Computed values

According to PBEsol, tetragonal NaZnAsO4 (sodium zinc arsenate) in I-4 (ε_[100] = -1%, uniaxial) has a calculated bandgap energy of 2.99 eV. At the HSE06 level, rhombohedral BaSrBiBr in R-3m shows a calculated bandgap energy of 2.25 eV. According to PBEsol, orthorhombic La2Ru4SiGe3N2 in Amm2 has a calculated bandgap energy of 0.00 eV. According to HSE06, NbTaV in Imma has a calculated bandgap energy of 0.00 eV. According to HSEsol, hexagonal PtCu3 in P63/mmc has a calculated bandgap energy of 0.00 eV. In the lab, PtCu3 (disordered fcc (A1), Fm-3m) shows a band gap of 0 eV (metallic, no gap). According to PBEsol, orthorhombic SnSi7 in Amm2 (with the lattice vectors of GeSi7) has a calculated bandgap energy of 0.00 eV. At the TPSSh level, monoclinic CsKC8N6 in Cm shows a calculated bandgap energy of 4.84 eV. According to revTPSS, orthorhombic Cs2Sn2Cl5I in Amm2 (+2% (001) biaxial strain) has a calculated bandgap energy of 1.62 eV. At the AM05 level, ZrZnCu4 in F-43m (on the lattice of ZrAuCu4) shows a calculated bandgap energy of 0.00 eV. At the WC level, monoclinic ScNbSe4 in P2/c shows a calculated bandgap energy of 0.00 eV. According to B3PW91, monoclinic MgGeP2O8 in C2/m (ε_[001] = -2%, uniaxial) has a calculated bandgap energy of 5.70 eV. At the HSE06 level, rhombohedral PdPbF6 in R-3 (+1% (0001) biaxial strain) (remark: doubtful: it relaxed to a cell whose proportions differ from the given one's by over 8%) shows a calculated bandgap energy of 3.63 eV. According to WC, Ge2Si5C in Cmm2 has a calculated bandgap energy of 0.00 eV. At the HSE06 level, orthorhombic GeSi9C2 in Pmm2 (remark: doubtful) shows a calculated bandgap energy of 0.22 eV. According to TASK, tetragonal SrZrO2Te in P4mm has a calculated bandgap energy of 1.91 eV. According to MS-PBEl, TiCu3Al4 in P4/mmm (on the lattice of TiCu3Zn4) has a calculated bandgap energy of 0.00 eV. According to r2SCAN+rVV10, ZrAu4 in I4/m (on the lattice of TiAu4) has a calculated bandgap energy of 0.00 eV. According to r2SCAN, wurtzite ZnSe in P63mc (+3% uniaxial strain along [1-100], other dimensions held) has a calculated bandgap energy of 1.76 eV. In the lab, unstrained ZnSe (wurtzite, P63mc) shows a band gap of 2.8 eV (0 K, direct). According to HSE06+D3(BJ), zinc-blende beryllium selenide has a calculated bandgap energy of 3.48 eV. Measurements on it find a band gap of 4.2 eV. According to LDA, tetragonal LaCu2Au in P4/mmm (with the lattice vectors of LaPd2Au) has a calculated bandgap energy of 0.00 eV. At the HSE06 level, tetragonal RbLi2CuSe2 in I4mm shows a calculated bandgap energy of 3.30 eV. According to HSE06, rhombohedral ScAlN2 in R3m (ε_[0001] = +1%, uniaxial) has a calculated bandgap energy of 4.20 eV. At the r2SCAN level, orthorhombic K4SiGeP4 in I222 (ε_[001] = +2%, uniaxial) shows a calculated bandgap energy of 1.34 eV. At the LDA level, hexagonal SnSTe in P63mc (ε_[1-100] = -1%, uniaxial) shows a calculated bandgap energy of 0.00 eV. At the HSE06+D3(BJ) level, HfSnSe3Te in P3m1 shows a calculated bandgap energy of 0.00 eV. According to HSE06, rhombohedral Ge9Sn5 in R3m has a calculated bandgap energy of 0.00 eV. According to HSE03, hexagonal CsNbS2 in P-6m2 has a calculated bandgap energy of 0.42 eV. At the HSE06+D3(BJ) level, Sn2S3Se in P-1 (-0.8% biaxial strain in the (100) plane) shows a calculated bandgap energy of 1.48 eV. According to r2SCAN, tetragonal Li3InAl2S6 in I-4 (with the lattice vectors of Li3InAl2Se6) has a calculated bandgap energy of 3.18 eV. At the LDA level, Cu2ZnI4 in P-42m shows a calculated bandgap energy of 1.43 eV. Experimentally, Cu2ZnI4 (I-42m) has a band gap of 3.1 eV (film, optical absorption). At the HSE06 level, MgTiIrAl in F-43m shows a calculated bandgap energy of 1.65 eV. According to HSE06, rhombohedral RbCd4P2Sb in R-3m has a calculated bandgap energy of 0.29 eV.